MnSi2 (P4/mmm); rVV10; formation energy per atom: -0.23 eV/atom
BaSrHf2O6 (R3), at 2.5 GPa; GLLB-SC; theoretical bandgap: 8.17 eV
Ra4Sr2Se3S3 (C2, monoclinic); DFT-r2SCAN; volume per atom: 35.2 Å³ per atom
Au3Ag2 (C2/m, monoclinic), -2.4% biaxial strain in the (001) plane; DFT-r2SCAN (remark: without LO-TO splitting); highest optical phonon frequency at Γ: 161 1/cm
Cd6S5Se (P-3m1); WC; electronic DOS in a window of about ±0.4 eV centered on the Fermi energy: 0.172 states/eV per atom
BeCd2ZnTe4 (R3m, rhombohedral); DFT-PBEsol; electron band mass: 0.10 mₑ
MgSiF6 (R-3, rhombohedral); AM05; volume per atom: 11.8 Å³ per atom
In3Ga5Se5S3 (P3m1, trigonal); PET-MAD-S 1.6+D3(BJ) (machine-learned potential); lowest zone-centre optic mode frequency (negative when imaginary): 12.49 1/cm
A-type Y2O3 (P-3m1, trigonal), +2.25% uniaxial strain along [1-100]; DFT (LDA); theoretical smallest valence-to-conduction band gap at the same k-point: 4.649 eV; vs experimental value: unstrained Y2O3 (bixbyite, Ia-3): band gap = 5.5 eV
PdSnIn2 (Cmmm, orthorhombic); optB88-vdW; electronic DOS in a window of about ±0.2 eV centered on the Fermi energy: 0.532 states/eV per atom; ⟨v_F⟩: 7.567 10⁵ m/s
LaAgSn (F-43m); PET-OMAD-S (machine-learned potential); bulk modulus K: 66 GPa
Ca2SnSe2S (Imm2), +2.25% biaxial strain in the (001) plane; DFT-r2SCAN; volume per atom: 26.6 Å³ per atom
PbMg4SeTe4 (I4/mmm, tetragonal), at 4 GPa; SCAN+rVV10; volume per atom: 24.9 Å³ per atom
RuNiAl2 (Fm-3m); r2SCAN+rVV10; volume per atom: 12.4 Å³ per atom
VNi3Se4 (P-43m); DFT-r2SCAN; formation energy per atom: -0.51 eV/atom
Ta3Ir6Cu2Au (Immm, orthorhombic); MACE-MPA-0 (machine-learned potential); volume per atom: 15.0 Å³ per atom
NaBeBi (P63/mmc); PET-OMat-S+D3(BJ) (machine-learned potential); lowest zone-centre optic mode frequency (negative when imaginary): 39.51 1/cm; Tr(κ_L)/3 at 300 K: 5.189 W m⁻¹ K⁻¹; lattice thermal conductivity κ_⊥ (normal to c) at 300 K: 7.113 W m⁻¹ K⁻¹; c-axis lattice thermal conductivity at 300 K: 1.342 W m⁻¹ K⁻¹; κ_l,avg (300 K, no isotope scattering): 5.189 W m⁻¹ K⁻¹
ordered Sn0.5Ge0.5 (P3m1, trigonal); DFT-HSE06; electronic DOS in a window of about ±0.2 eV centered on the Fermi energy: 0.077 states/eV per atom
InAlWO6 (P-31c, trigonal), +2% biaxial strain in the (0001) plane; DFT-HSE06; theoretical smallest valence-to-conduction band gap at the same k-point: 4.136 eV
Cs4Mg2Zn2As3P (Fmm2, orthorhombic); DFT-HSE06; formation energy per atom: -0.62 eV/atom
Rb2TiF6 (Fm-3m, cubic); DFT-r2SCAN; formation energy per atom: -3.53 eV/atom
Ge5C (P21); PET-MAD-S 1.6 (machine-learned potential); lowest zone-centre optic mode frequency (negative when imaginary): 52.83 1/cm
In2Al3N3P2 (R3m), on the lattice of Ga2Al3N3P2; DFT-PBEsol (remark: without LO-TO splitting); highest optical phonon frequency at Γ: 780 1/cm
TiCr2 (Fd-3m, cubic), +1% uniaxial strain along [111]; PET-OMat-S (machine-learned potential); volume per atom: 13.5 Å³ per atom; vs experimental value: unstrained TiCr2 (P63/mmc): volume = 14.05 Å³/atom (diffraction)